DFT results

Sn2PtS3Se3 (space group Cm, no. 8) by r²SCAN+rVV10 => formation energy per atom -0.5 eV atom⁻¹
Ge5Si2C5 (space group Pm), neutral C vacancy (site 5 of 5), 24-atom cell by GGA-PBEsol => maximum atomic displacement in the host lattice 0.365 Å
scandium indium nitride (Sc2InN3) (space group Immm, no. 71), substitutional C on the N site (C(N)) (site 1 of 2), 1/15 substitution by r2SCAN meta-GGA => length of lattice vector a 3.242 Å, b-axis length 4.587 Å, lattice parameter c 9.604 Å, ⟨d_NN⟩ (dopant site, 6-fold coordination) 2.286 Å, relative change in volume per atom 0.830 %
titanium monosulphide (11-20) surface (space group P-6m2, no. 187), 8.0 Å slab by DFT-LDA => specific surface energy 2.1 J/m2
intermetallic RuRhAl2 (110) surface (space group P4/mmm, no. 123), 6.4 Å slab by GGA-PBE => density of states within about 0.2 eV of the Fermi energy 0.756 states/eV per atom
Ga8As7S (space group Cm, no. 8), dopants close together by GFN1-xTB (tight binding) => binding energy E_b of the defect pair (negative for attraction) -1.542 eV
bcc elemental iron (001) surface, 4.3 Å slab by GGA-PBEsol => specific surface energy 2.9 J/m2 [expt.: Fe (Im-3m): mean surface energy = 1.95 J/m² (in ultra high vacuum or helium)]
Cd3Se2Te (10-10) surface (space group P6_3mc, no. 186), 11.4 Å slab by PBE+D3(BJ) (remark: doubtful: it includes the strain energy of another functional's geometry) => specific surface energy 0.4 J/m2
calcium silver germanide (CaAgGe) (space group P-62m, no. 189) by GGA-PBEsol => density of states within about 0.4 eV of the Fermi energy 0.525 states/eV per atom
Al4P2AsSb (11-20) surface (space group R3m, no. 160), 8.1 Å slab by GGA-PBE => electron affinity χ 4.2 eV
K2Au2GeSe4 (010) surface (space group Fddd, no. 70), 7.0 Å slab by r2SCAN meta-GGA => electron affinity χ 3.2 eV
titanium tantalum niobium carbide (TiTaNbC3) (space group Imm2, no. 44), (010) surface plane, 6.6 Å slab by r2SCAN meta-GGA (remark: doubtful: it includes the strain energy of another functional's geometry) => specific surface energy 1.6 J/m2
β-trisilicon tetranitride by GGA-PBE (remark: doubtful) => formation energy per atom -1.0 eV atom⁻¹ [expt.: formation enthalpy = -828 kJ/mol, or -1.226 eV/atom (powder, 298.15 K, fluorine combustion calorimetry)]
Rh2O3(II)-type diindium trioxide (100) surface, 8.0 Å slab by GGA-PBEsol => theoretical bandgap 1.2 eV [expt.: bulk In2O3 (Ia-3): band gap = 2.7 eV]
intermetallic CuAl (space group R-3m, no. 166) by EAM (force field) => mean atomic volume 13 Å³ per atom [expt.: CuAl (C2/m): volume = 14.03 Å³/atom (diffraction)]
magnesium cadmium oxide (MgCd2O3) (space group P3m1, no. 156), (11-20) surface plane, 3.4 Å slab by GGA-PBEsol => electron affinity χ 3.9 eV
ZrSnSe2Te2 (space group Pm, no. 6), freestanding sheet, 2-layer-thick film by GGA-PBE => density of states within about 0.2 eV of the Fermi energy 0.265 states/eV per atom
wurtzite aluminium arsenide (11-20) surface, 16.2 Å slab by GGA-PBE => mean nearest-neighbour distance 2.461 Å, film thickness (nucleus to nucleus) 14.57 Å, minimum distance between any two atoms 2.421 Å
WSiC2 (space group P63mc) by GGA-PBE (remark: doubtful: it includes the strain energy of another functional's geometry) => formation energy per atom 0.3 eV atom⁻¹
SiMoN2 (space group P3m1, no. 156), neutral Mo self-interstitial (Mo(i)), calculated in a cell of 36 atoms by GGA-PBE => density of states within about 0.4 eV of the Fermi energy 0.222 states/eV per atom
intermetallic Ta2W3 (010) surface (space group Fmmm, no. 69), 6.8 Å slab by GGA-PBE => vacuum work function 4.8 eV
rock-salt NbC (space group Fm-3m), B substituting for C, 1 in 16 by GGA-PBEsol => density of states within about 0.4 eV of the Fermi energy 0.365 states/eV per atom
intermetallic Fe2Co5 (100) surface (space group C2/m, no. 12), 4.1 Å slab by GGA-PBE => magnetic moment 2.0 μB per atom
Zn2SSe (space group R3m), neutral S-on-Se antisite, 28-atom cell by r2SCAN meta-GGA => mean outward displacement of first-shell atoms from the defect site -0.085 Å, maximum atomic displacement in the host lattice 0.095 Å